Simulation summary

crystal & space group & system & theory & atomic volume [Å³ per atom] & experiment \\
\hline
wurtzite indium arsenide & - & +1% equibiaxial strain in (0001) & PBE & 30.1 & unstrained InAs (F-43m): volume = 27.79 Å³/atom (diffraction) \\
Cu$_{2}$CoMnO$_{4}$ & I$\bar{4}$m2 & +0.5% equibiaxial strain in (001) & PBEsol & 9.4 & - \\
SiCN$_{2}$H$_{5}$BrCl$_{2}$ & Pmm2 & under 2 GPa & rev-vdW-DF2 & 13.8 & - \\
Ti$_{3}$GeO$_{8}$ & Cmmm & -2.4% equibiaxial strain in (010) & MACE-MPA-0 (machine-learned potential) & 10.0 & - \\
GaAl4P5 & R3m & +1% biaxial strain in the (0001) plane & GFN1-xTB (tight binding) & 22.0 & - \\
CSi3 & P-4m2 & - & PET-OMat-S (machine-learned potential) & 14.9 & - \\
Ti$_{2}$Ta$_{2}$Ru$_{5}$Al & Amm2 & uniaxial strain ε = +1% along [001] & MACE-MPA-0 (machine-learned potential) & 14.9 & - \\
PbGe$_{2}$Si$_{7}$ & R3m & - & PBEsol & 22.1 & - \\
GaAl$_{2}$P$_{3}$ & I$\bar{4}$m2 & +1% equibiaxial strain in (100) & MACE-MPA-0 (machine-learned potential) & 21.1 & - \\
BaZr$_{3}$O$_{6}$ & R32 & under 10 GPa & PET-MAD-S 1.6+D3(BJ) (machine-learned potential) & 12.9 & - \\
FePdNi$_{2}$ & P4/mmm & - & PBEsol & 11.8 & - \\
LiCoMoO4 & P4122 & - & PBE+U & 11.2 & - \\
ZnPtF$_{6}$ & R$\bar{3}$ & - & PET-OMat-S (machine-learned potential) & 13.2 & volume = 12.37 Å³/atom (diffraction) \\
FeCo$_{3}$ & Pm$\bar{3}$m & - & SCAN & 10.9 & - \\
TlGaSeTe & P4mm & - & PBEsol & 25.3 & - \\
Au$_{2}$PbP$_{2}$ & Cmcm & +1.5% equibiaxial strain in (001) & PET-OMAD-S (machine-learned potential) & 21.1 & unstrained Au2PbP2 (Cmcm): volume = 20.64 Å³/atom (diffraction) \\